Simulation summary

CaMgTi4O10 (Amm2), +1% uniaxial strain along [001], other dimensions held by DD-r2SCANH → calculated energy gap 6.13 eV
BaCu3O4 (Pm-3n) by PBEsol → calculated energy gap 0.00 eV
HfPt2Se3Te3 (#156) by HSE06+D3(BJ) → calculated energy gap 0.00 eV
calcium magnesium molybdenum oxide Ca3MgMo4O16 (#5), sheared by +1.5% between the [001] and [010] axes by HSEsol → calculated energy gap 4.14 eV
zirconium selenide Zr5Se4 (#87) by HSE06 → calculated energy gap 0.00 eV
CuAlOSe (#129) by HSE06 → calculated energy gap 0.00 eV
Y5Rh2O12 (C2/m) by HSE06 (remark: doubtful) → calculated energy gap 0.44 eV
lanthanum silicide La3Si2 (#127) by LDA → calculated energy gap 0.00 eV
V3WSi2C6 (#156) by LDA → calculated energy gap 0.00 eV
B20 RhSn, under an applied pressure of 3 GPa by BEEF-vdW → calculated energy gap 0.00 eV
calcium gold zinc antimonide Ca2AuZn2Sb3 (#194), under an applied pressure of 0.5 GPa by HSE06 → calculated energy gap 0.00 eV
PbSn2Se2Te (#156) by SCAN+rVV10 → calculated energy gap 0.39 eV
Cd2SiGeP3Bi (#1) by PBEsol → calculated energy gap 0.37 eV
yttrium copper indium germanide Y6Cu6InGe2 (#12), under an applied pressure of 15 GPa by HSE06 → calculated energy gap 0.00 eV
PbMgYTaO6 (#216) by sX-LDA → calculated energy gap 4.23 eV
lithium molybdenum fluoride Li2MoF6 (#149), (0001)-plane biaxial strain: -1% by PBEsol → calculated energy gap 0.00 eV
Mn3Pt (Pm-3m), spins parallel by PBEsol → calculated energy gap 0.00 eV [expt.: Mn3Pt (cubic L1_2, Pm-3m): band gap = 0 eV (metallic, no gap)]
Ru8Si (I4/mmm), -1.2% uniaxial strain along [110] by PBEsol → calculated energy gap 0.00 eV
Cu3AgCd2Si2S4Te4 (#5) by HSE06 → calculated energy gap 1.11 eV
theta-TaN (#187), sheared by +6.75% between the [1-100] and [11-20] axes by r2SCAN → calculated energy gap 0.00 eV [expt.: unstrained TaN (ε, hexagonal, P-62m): band gap = 0 eV (a metal, no gap)]
lutetium titanium nitride LuTi3N4 (#194) by HSE12s → calculated energy gap 0.00 eV
CdB2C8N8 (#164) by DD-r2SCANH → calculated energy gap 9.72 eV
neptunium platinum germanide NpPt2Ge2 (#139) by PBEsol (remark: not the ground state) → calculated energy gap 0.00 eV
iron bismuth fluoride FeBi2F8 (#12), (001)-plane biaxial strain: +0.5% by r2SCAN → calculated energy gap 0.99 eV